Computed values

BiCrBr6 (space group C2)
functional: hybrid DFT (HSE06)
magnitude of the largest Cr magnetic moment within atomic spheres: 2.92 Bohr magnetons

orthorhombic Rb$_2$Pt$_2$RhS$_4$ (space group No. 69)
functional: hybrid DFT (HSE06)
magnitude of the largest Rh magnetic moment within atomic spheres: 0.68 Bohr magnetons

delafossite CuFeO2 (space group R-3m)
functional: hybrid DFT (HSE06)
magnitude of the largest Fe magnetic moment within atomic spheres: 4.05 Bohr magnetons
magnitude of the largest O magnetic moment within atomic spheres: 0.26 Bohr magnetons
observed: ordered moment = 4.4 μB (for Fe, by neutron diffraction)

tetragonal RbK₂OsO₄ (space group I4̄m2)
functional: hybrid DFT (HSE06)
magnitude of the largest Os magnetic moment within atomic spheres: 0.34 Bohr magnetons
magnitude of the largest O magnetic moment within atomic spheres: 0.22 Bohr magnetons

monoclinic MnAt$_2$O$_6$ (space group No. 4)
functional: hybrid DFT (HSE06)
magnitude of the largest Mn magnetic moment within atomic spheres: 4.19 Bohr magnetons

triclinic OsClF$_3$ (space group No. 2)
functional: hybrid DFT (HSE06)
magnitude of the largest Os magnetic moment within atomic spheres: 0.80 Bohr magnetons
magnitude of the largest Cl magnetic moment within atomic spheres: 0.13 Bohr magnetons
magnitude of the largest F magnetic moment within atomic spheres: 0.12 Bohr magnetons

cubic Rb$_4$LiAg$_3$F$_{12}$ (space group No. 229)
functional: hybrid DFT (HSE06)
magnitude of the largest Ag magnetic moment within atomic spheres: 0.89 Bohr magnetons
magnitude of the largest F magnetic moment within atomic spheres: 0.15 Bohr magnetons

triclinic CsCdFe$_2$Cl$_8$ (space group No. 2)
functional: hybrid DFT (HSE06)
magnitude of the largest Fe magnetic moment within atomic spheres: 3.92 Bohr magnetons
magnitude of the largest Cl magnetic moment within atomic spheres: 0.17 Bohr magnetons

trigonal LiTlInCl$_6$ (space group No. 149)
functional: hybrid DFT (HSE06)
magnitude of the largest Tl magnetic moment within atomic spheres: 0.28 Bohr magnetons

monoclinic Tl$_2$MoF$_5$ (space group No. 15)
functional: hybrid DFT (HSE06)
magnitude of the largest Mo magnetic moment within atomic spheres: 1.73 Bohr magnetons

orthorhombic Li$_2$AgRhF$_8$ (space group No. 65)
functional: hybrid DFT (HSE06)
magnitude of the largest Rh magnetic moment within atomic spheres: 0.61 Bohr magnetons
magnitude of the largest Ag magnetic moment within atomic spheres: 0.59 Bohr magnetons
magnitude of the largest F magnetic moment within atomic spheres: 0.11 Bohr magnetons

monoclinic Cu$_3$NiBr$_8$ (space group No. 12)
functional: hybrid DFT (HSE06)
magnitude of the largest Ni magnetic moment within atomic spheres: 1.64 Bohr magnetons
magnitude of the largest Cu magnetic moment within atomic spheres: 0.57 Bohr magnetons
magnitude of the largest Br magnetic moment within atomic spheres: 0.19 Bohr magnetons